* (100) tetragonal Ni2AuIn2 surface (P4/mbm), d_slab = 13.7 Å: r2SCAN+rVV10 WF 4.34 eV
* orthorhombic WSSe (Pnnm): DD-RSH-CAM calculated width of the largest electronic gap close to E_F 1.498 eV, calculated HOMO-LUMO energy gap ΔE_HL 1.498 eV [experiment: WSSe (P3m1): optical gap 1.89 eV (film, 1 layer, 4 K, reflectance contrast and photoluminescence)]
* SrAg2Zn (R-3m), (11-20) surface, 9.1 Å film: DFT-r2SCAN surface energy 0.77 J/m^2
* trigonal ordered Si0.5Ge0.25Sn0.25 (P-3m1), neutral Si vacancy defect (next to 3 Ge and 1 Si), 32-atom cell, μ_i = μ_i(pure element): DFT-HSE06 (remark: doubtful: it includes the strain energy of another functional's geometry) defect formation enthalpy ΔH_f 2.85 eV
* orthorhombic MgPtPd4 (Cmmm): MACE-MPA-0 (machine-learned potential) incompressibility 137 GPa
* triclinic CsRbCd2SbAs (P1): DFT-HSE06 ΔH_f -0.47 eV per atom
* In4GaAs2Sb3 (I-4m2), (100) surface, 4.4 Å film: AM05 (remark: doubtful: it includes the strain energy of another functional's geometry) surface energy 0.36 J/m^2
* Y4ScAu5 (P4/mmm), (110) surface, 7.4 Å film: SevenNet-l3i5 (machine-learned potential) surface energy 0.69 J/m^2
* orthorhombic ZnSbI (Cmcm), neutral interstitial Zn, 30 atoms/cell: rVV10 calculated width of the largest electronic gap close to E_F 0.322 eV, calculated HOMO-LUMO energy gap ΔE_HL 0.322 eV
* tetragonal SnGe4C (I-4m2): DFT-HSE06 density of electronic states g(E) within roughly 0.2 eV on either side of the Fermi level 0.086 states/eV per atom
* monoclinic LaYTl2S4 (P2/m), neutral antisite Tl on the La sublattice, 32 atoms/cell: DD-r2SCANH calculated width of the largest electronic gap close to E_F 1.093 eV, calculated HOMO-LUMO energy gap ΔE_HL 1.043 eV
* NbMo3S7Se (Cm): rVV10 density of electronic states g(E) within roughly 0.4 eV on either side of the Fermi level 0.329 states/eV per atom
* monoclinic Ta3WS7Se (Cm), I at the S position (site 6 of 7), 1 of 21 replaced: r2SCAN+rVV10 density of electronic states g(E) within roughly 0.4 eV on either side of the Fermi level 0.471 states/eV per atom
* orthorhombic Ti5Ni6Al (Immm): DFT-r2SCAN length of lattice vector a 4.066 angstrom, lattice parameter b 6.385 angstrom, lattice constant c 12.05 angstrom, crystallographic density D_x 6.566 g/cm3, mean distance to the closest neighbouring atom 2.519 angstrom, average distance from Ni to its 13 nearest neighbors 2.690 angstrom
* Ti2Te2P (R-3m), sheet, 3 layers: DFT (LDA) density of electronic states g(E) within roughly 0.2 eV on either side of the Fermi level 0.465 states/eV per atom
* Ga5Al3As8 (R3m), Be substituting for Al (site 2 of 3), 1 in 9: DFT-HSE06 calculated width of the largest electronic gap close to E_F 1.582 eV, calculated HOMO-LUMO energy gap ΔE_HL 0.000 eV
* trigonal Ta3Co6AsP5 (P31m), mid pair: DFT-r2SCAN length of lattice vector a 6.267 angstrom, lattice constant c 11.68 angstrom, minimum As–As separation 5.839 angstrom
* monoclinic La5YC3Se3 (Cm): DFT-PBEsol (remark: doubtful: the cell and its end members may not have kept one structure) Y2CSe–La2CSe mixing energy (R-3m endmembers as reference) 12.71 meV per atom
* (110) monoclinic YHOSe surface (P2_1/m), d_slab = 12.5 Å: r2SCAN+D3(BJ) valence band maximum below the vacuum level 3.87 eV
* (001) cubic YGaF6 surface (Fm-3m), d_slab = 4.1 Å: DFT-HSE06 mean distance to the closest neighbouring atom 1.916 angstrom, film thickness (nucleus to nucleus) 3.536 angstrom, minimum atomic pair distance r_min 1.768 angstrom
* (100) tetragonal MgLa2Y surface (I-4m2), d_slab = 12.3 Å: LDA+SOC density of electronic states g(E) within roughly 0.2 eV on either side of the Fermi level 1.532 states/eV per atom
* ilmenite-type lithium metaniobate, Ru at the Nb position, 1 of 8 replaced: r2SCAN+D3(BJ)-ATM calculated width of the largest electronic gap close to E_F 1.772 eV, calculated HOMO-LUMO energy gap ΔE_HL 1.772 eV [experiment: undoped LiNbO3 (R3c): band gap 4.0 eV (approximate value)]
* (10-10) hexagonal IrGa2 surface (P-62m), d_slab = 12.3 Å: HISS (remark: doubtful: it includes the strain energy of another functional's geometry) surface energy 1.57 J/m^2
* (100) tetragonal Cs2CuAuCl2Br4 surface (I4/mmm), d_slab = 11.2 Å: DFT-HSE06 EA 4.92 eV